First-principles data

At the PBEsol level, cubic Eu2PtAu (Fm-3m) (+2.4% isotropic strain within the (001) plane) shows a magnetic moment per atom of 3.5 Bohr magnetons per atom.

According to PBEsol, trigonal RhCo2 (P-3m1) has a magnetic moment per atom of 1.1 Bohr magnetons per atom.

At the PBEsol level, hexagonal CoMnP (P-62m) shows a magnetic moment per atom of 1.0 Bohr magnetons per atom. Experiment gives CoMnP (Pnma) a net moment of 1.01 μB/atom (from the magnetisation).

At the PBE+U level, Y3CoO6 (Cmc21) shows a magnetic moment per atom of 0.4 Bohr magnetons per atom.

At the PBEsol level, TiVO4 (I41md) (+1.5% biaxial strain in the (001) plane) shows a magnetic moment per atom of 0.2 Bohr magnetons per atom.

At the PBEsol level, cubic TiCo2Bi (Fm-3m) shows a magnetic moment per atom of 0.4 Bohr magnetons per atom.

According to PBEsol, orthorhombic YVO3 (Imma) (uniaxially strained by +1% along [010]) has a magnetic moment per atom of 0.4 Bohr magnetons per atom.

At the PBEsol level, cubic Fe5ZnO8 (F-43m) (remark: not the ground state) shows a magnetic moment per atom of 0.6 Bohr magnetons per atom. In experiments on Zn0.5Fe2.5O4 (alloy, spinel, Fd-3m), the saturation moment per atom is 0.829 μB.

At the r2SCAN level, B2 VFe (remark: doubtful) shows a magnetic moment per atom of 0.4 Bohr magnetons per atom. When VFe (Pm-3m) is measured, the saturation moment per atom is 0.41 μB (saturation magnetisation).

At the r2SCAN level, Ca2CoVO6 (Cm) shows a magnetic moment per atom of 0.0 Bohr magnetons per atom.

At the PBE level, trigonal FeCo3Pt2 (P3m1) shows a magnetic moment per atom of 1.4 Bohr magnetons per atom.

According to WC, Nb2VN3 (Immm) (at 4.5 GPa) has a magnetic moment per atom of 0.1 Bohr magnetons per atom.

According to PBE+U, trigonal RbK2V3O8 (P-3m1) has a magnetic moment per atom of 0.0 Bohr magnetons per atom.

At the PBE level, TiCoPtAl (Pmmm) shows a magnetic moment per atom of 0.2 Bohr magnetons per atom.

According to TPSS, FeNiB (Ima2) has a magnetic moment per atom of 0.8 Bohr magnetons per atom.

At the PBE+U level, cubic Li16EuAl12 (I-43m) shows a magnetic moment per atom of 0.2 Bohr magnetons per atom.